At the SCAN+rVV10 level, VPt₂Se₄Te₂ (space group C2/m, No. 12) shows a ΔE_f of -0.50 eV atom⁻¹.
According to HSE, Ga2Al4P3As3 (space group Pmm2) (remark: doubtful: it includes the strain energy of another functional's geometry) has a ΔE_f of -0.62 eV atom⁻¹.
At the HSE level, ordered Cd₀.₂Zn₀.₈S₀.₂Se₀.₈ (space group R3m, No. 160) shows a theoretical band-gap energy of 1.88 eV.
At the HSE level, SrZn₂Ga₃ (space group P6/mmm, No. 191) shows a DOS within ~0.2 eV of E_F of 0.335 states/eV per atom.
At the optB86b-vdW level, HfPd₃ (space group Pm3̄m, No. 221) shows a mean atomic volume of 15.7 Å^3/atom. In the lab, HfPd3 (P63/mmc) shows a volume of 15.57 Å³/atom (diffraction).
According to GGA-PBEsol, PdSnIn₂ (space group Cmmm, No. 65) has a ΔE_f of -0.13 eV atom⁻¹.
At the r²SCAN level, AgCuZnTiSe₄ (space group I4̄, No. 82) shows a ΔE_f of -0.70 eV atom⁻¹.
According to GGA-PBEsol, ScIr₂Ga₄ (space group R3̄m, No. 166) has a DOS within ~0.2 eV of E_F of 0.458 states/eV per atom, a Voigt–Reuss–Hill shear modulus of 42.81 GPa, a Young's modulus E in the Hill approximation of 117.5 GPa, a second-order elastic constant C11 of 242.3 GPa, a second-order elastic constant C12 of 149.9 GPa and a second-order elastic constant C13 of 90.03 GPa.
According to LDA, TeO₂ (space group C2, No. 5) (remark: doubtful: it includes the strain energy of another functional's geometry) has a ΔE_f of -1.32 eV atom⁻¹. In the lab, TeO2 (P41212) shows a formation enthalpy of -322.7 kJ/mol.
At the GGA-PBEsol level, Zr₃NbGa₂C₂ (space group P3m1, No. 156) shows a ΔE_f of -0.75 eV atom⁻¹.
According to BEEF-vdW, LuInSe₂ (space group Cm, No. 8) has a m_h* (harmonic average over directions) of 0.250 mₑ.
According to HISS, ZnGa₂SnN₄ (space group I4̄, No. 82) has a theoretical band-gap energy of 2.73 eV.
According to GGA-PBEsol, Pb5SnS2Te4 (space group Pm) (-3.6% biaxial strain in the (100) plane, other dimensions held) has a lowest q = 0 optical phonon frequency ν_opt (minus sign if imaginary) of 32.09 cm^-1.
At the GGA-PBEsol level, AgInTe₂ (space group R3m, No. 160) shows a bulk elastic modulus of 43 GPa. In experiments on AgInTe2 (I-42d), the bulk modulus is 34.01 GPa (powder).
At the PBEsol+D4 level, wurtzite GaN (space group P63mc) (+4.5% shear strain between [1-100] and [11-20]) shows a lowest q = 0 optical phonon frequency ν_opt (minus sign if imaginary) of 133.3 cm^-1.
According to PET-OMAD-S (machine-learned potential), ZrAuAl₂ (space group P4/mmm, No. 123) has a second-order elastic constant C44 of 73.08 GPa, a ν_H of 0.282, a polycrystalline P-wave velocity of 4.905 km/s, an isotropic aggregate V_S of 2.702 km/s and a Debye temperature (elastic) of 347.8 K.